hybrid DFT (HSE06) run on CoPt4Ni [P4/mmm, tetragonal], uniaxial strain ∥ [100]: +2.25% finished: mean atomic volume = 14.4 Å³/atom
LAK run on ZnTe [P63mc] (remark: doubtful: it includes the strain energy of another functional's geometry) finished: formation enthalpy = -0.60 eV per atom [expt.: ZnTe (F-43m): formation enthalpy = -119.3 kJ/mol (298 K)]
MACE-MPA-0+D3(BJ) (machine-learned potential) run on Mg2Zn3Se3Te2 [Cm, monoclinic] finished: B0 = 51 GPa
hybrid DFT (HSE06) run on CsRb2TlCl4 [P2/m, monoclinic] finished: mean atomic volume = 37.9 Å³/atom
DFT (r2SCAN) run on Ti2MoAl3 [Cmmm] finished: electron-phonon coupling constant λ = 0.428, electronic mean free path at T = 300 K = 5.661 nm
WC run on SrPd2As2 [Fmmm, orthorhombic] finished: computed band gap = 0.00 eV [expt.: SrPd2As2 (ThCr2Si2 type, collapsed tetragonal, I4/mmm): band gap = 0 eV (a metal, no gap)]
r²SCAN+D3(BJ) run on Y3BiO2S4 [Cm, monoclinic] finished: hole conductivity effective mass (directional harmonic mean) = 1.512 mₑ
rVV10 run on Sn2S2SeTe [P3m1, trigonal] finished: mean density of states in a window of roughly ±0.2 eV centred on EF = 0.296 states/eV per atom
PET-OMat-S+D3(BJ) (machine-learned potential) run on RbZnP [P63/mmc] (remark: without LO-TO splitting) finished: highest phonon wavenumber at q = 0 (without LO–TO splitting) = 315 cm^-1
DFT-PBEsol run on Ce3AlN [Pm-3m, cubic] finished: mean density of states in a window of roughly ±0.2 eV centred on EF = 2.017 states/eV per atom, near-EF spin polarization = 30.97 %, maximum spin magnetic moment on a single atom = 0.440 μB
HISS+SOC run on bcc tantalum metal, uniaxial strain ∥ [001]: -1% finished: computed band gap = 0.00 eV [expt.: unstrained Ta (Im-3m): band gap = 0 eV (a metal, no gap)]
DFT (LDA) run on In2PbGeTe2 [Cm, monoclinic], (001)-plane biaxial strain: +3% finished: E(ε) − E(0) = 12.38 meV per atom, average in-plane normal stress (+ tensile, − compressive) = 1.915 GPa
GFN1-xTB (tight binding) run on Ga4AlBAs6 [P3m1, trigonal] finished: GH = 30.79 GPa, VRH-averaged elastic modulus E = 80.23 GPa, elastic tensor component C11 = 110.0 GPa, elastic tensor component C12 = 51.10 GPa, elastic tensor component C13 = 38.78 GPa, elastic tensor component C33 = 133.4 GPa
DFT-PBEsol run on BaLaNb2O6 [P4/mmm] finished: formation enthalpy = -2.91 eV per atom
PET-MAD-S 1.6 (machine-learned potential) run on Li2BaAsP [I4mm, tetragonal] finished: lowest optical-branch frequency at the BZ center (negative for an imaginary mode) = 102.0 cm^-1
hybrid DFT (HSE06) run on SrCaZnTe3 [Cmcm, orthorhombic] finished: formation enthalpy = -1.41 eV per atom
hybrid DFT (HSE06) run on SnZnTe2 [R3m, rhombohedral], under 1 GPa pressure finished: computed band gap = 0.44 eV
RPA@r²SCAN run on silver orthophosphate [I-42m, tetragonal] finished: formation enthalpy = -1.18 eV per atom [expt.: Ag3PO4 (cubic, P-43n): formation enthalpy = -990 kJ/mol, or -1.28 eV/atom (298 K)]
DFT-PBEsol run on Zn4S3Se [Cm] (remark: without LO-TO splitting) finished: highest phonon wavenumber at q = 0 (without LO–TO splitting) = 323 cm^-1
PET-OMAD-S (machine-learned potential) run on CaAg2In [P4/mmm] finished: formation enthalpy = -0.21 eV per atom
DFT (LDA) run on LaPtNiAl [R3m, rhombohedral] finished: formation enthalpy = -0.82 eV per atom
PBEsol on HSE06 bands + spin-orbit coupling run on AuAlS2 [R-3m], +2% biaxial strain in the (0001) plane finished: spherically averaged electron mobility μn (300 K) = 411.4 cm2/V·s, mean μe in the strained plane at 300 K = 409.0 cm2/V·s, electron mobility perpendicular to the strained plane at 300 K = 416.1 cm2/V·s
DFT (r2SCAN) run on Pb2MgS2Se [P-3m1, trigonal] finished: mean atomic volume = 24.5 Å³/atom
PET-OMat-S (machine-learned potential) run on Y2Sc2Ge2N [I4/mmm] finished: mean atomic volume = 20.2 Å³/atom
DFT-PBEsol run on BaB2PbO6 [R-3], +1% biaxial strain in the (10-10) plane finished: low-frequency dielectric constant = 13.4
HSE06+D3 run on Si4Se7S [P3m1, trigonal] finished: theoretical density = 4.551 g cm⁻³, avg. NN distance rNN = 2.397 Å, lattice parameter a = 6.866 Å, c-axis lattice parameter = 6.232 Å, avg. distance from S to its 3 NNs = 2.328 Å, avg. distance from Se to its 3 NNs = 2.439 Å
PET-OMat-S (machine-learned potential) run on Ag2In2Se3S [C2] finished: GH = 14.83 GPa, VRH-averaged elastic modulus E = 40.10 GPa, highest Gamma-point phonon wavenumber of the calculated cell = 278.5 cm^-1, ΔH_mix relative to AgInSe2 (I-42d) and AgInS2 (I-42d) = 1.491 meV per atom, Poisson's ratio (Voigt–Reuss–Hill average) = 0.352, aggregate compressional wave velocity VP = 3.496 km s⁻¹
r²SCAN+rVV10 run on WTeSe4 [P2/m, monoclinic] finished: theoretical density = 6.890 g cm⁻³, avg. NN distance rNN = 2.572 Å, avg. distance from Te to its 6 NNs = 2.798 Å, avg. distance from W to its 6 NNs = 2.541 Å
PET-MAD-S 1.6 (machine-learned potential) run on SrHfV2O8 [P-3m1] finished: elastic tensor component C44 = 23.29 GPa, Poisson's ratio (Voigt–Reuss–Hill average) = 0.337, aggregate compressional wave velocity VP = 5.005 km s⁻¹, polycrystalline shear wave velocity = 2.483 km s⁻¹, Debye temperature from elastic wave velocities = 332.2 K
PET-OMAD-S (machine-learned potential) run on MoV2 [Fd-3m, cubic] finished: GH = 67.23 GPa, VRH-averaged elastic modulus E = 182.5 GPa, elastic tensor component C11 = 311.4 GPa, elastic tensor component C12 = 163.4 GPa, elastic tensor component C44 = 63.05 GPa, Poisson's ratio (Voigt–Reuss–Hill average) = 0.357
rVV10 run on Ti3WSSe7 [Pm] finished: mean atomic volume = 22.1 Å³/atom
DFT-PBEsol run on Cu2HgSnSTe3 [Cm, monoclinic] finished: mean atomic volume = 27.1 Å³/atom